DFT results

Ba₈Mn₈O₂₁ in Pm, No. 6 | r2SCAN+U | minimum optical phonon frequency at q = 0 59 cm⁻¹
Zn₂InSbO₆ in R3, No. 146 | HSE | computed min. direct gap 3.09 eV | computed E_g^SOC 3.08 eV
Ca₃Mg₄Sn₄ in Immm, No. 71 | r²SCAN | heat of formation -0.56 eV atom⁻¹
CaSc4O6 in C2/m, spin-orbit: if heavy | r²SCAN | r2SCAN resistivity of a square wire of width 8 nm at 300 K, including any spin-orbit correction 49.4 μΩ cm
Nd₂Co₂In in P4/mbm, No. 127, (301) slab | r²SCAN | E_surf 1.11 J m⁻²
MgHgSe₂ in I4̄2d, No. 122 | HSEsol | computed energy gap 1.62 eV
Ag2Se in Pnma | HSE | cell volume per atom 20.7 Å3/atom [measured: Ag2Se (P212121): volume = 19.86 Å³/atom (290 K, diffraction)]
Fe₄Al in I4/m, No. 87 | r²SCAN | modulus of rigidity 74 GPa | Young's modulus 191 GPa
TiSnO₄ in P4̄2₁m, No. 113, temperature: 300, grain: 20 | r²SCAN | largest principal value of the r2SCAN BTE lattice thermal conductivity tensor at 300 K 7.89 W/m-K | average lattice thermal conductivity κ_L at 300 K without isotope scattering (Boltzmann transport equation, r2SCAN) 7.77 W/m-K | r2SCAN BTE 4ph share of heat-carrying phonon scattering at T = 300 K 12.2 % | mean free path above which phonons carry half of the heat at 300 K (Boltzmann transport, r²SCAN) 19.9 nm | phononic thermal conductivity κ_ph parallel to the crystallographic a axis at 300 K from the BTE at the r2SCAN level 7.89 W/m-K | κ_L along b at 300 K (r2SCAN, phonon BTE) 7.89 W/m-K
melilite-type Y₂Be₂SiO₇, temperature: 300 | HSE | κ_L along the highest-κ_L direction (BTE, HSE06, 300 K) 7.60 W/m-K | mean lattice contribution to the thermal conductivity at 300 K with all elements monoisotopic (Boltzmann equation, HSE06) 7.11 W/m-K | τ_4ph⁻¹/τ_tot⁻¹ for heat-carrying phonons at T = 300 K (HSE06, Boltzmann equation) 6.6 % | thermal-conductivity-weighted median phonon mean free path at 300 K from HSE06 BTE calculations 63.4 nm | a-axis lattice thermal conductivity at 300 K (BTE, HSE06) 6.85 W/m-K | κ_L along b at 300 K (BTE, HSE06) 6.85 W/m-K
CaCuAl₄ in Cmcm, No. 63 | r2SCAN+rVV10 | cell volume per atom 17.8 Å3/atom
ZnMnF₆ in R3̄, No. 148 | HSE | HSE06 maximum zone-center phonon frequency without the non-analytical term correction 658 cm⁻¹ | integrated molar absorption coefficient of the strongest IR line at the HSE06 level 1521 km/mol per formula unit | total IR intensity per unit volume (HSE06) 30.19 km/mol per Å³ | relative contribution of the most intense peak to the total infrared intensity at the HSE06 level 50 % | frequency ω of the mode with the highest IR intensity at the HSE06 level 591 cm⁻¹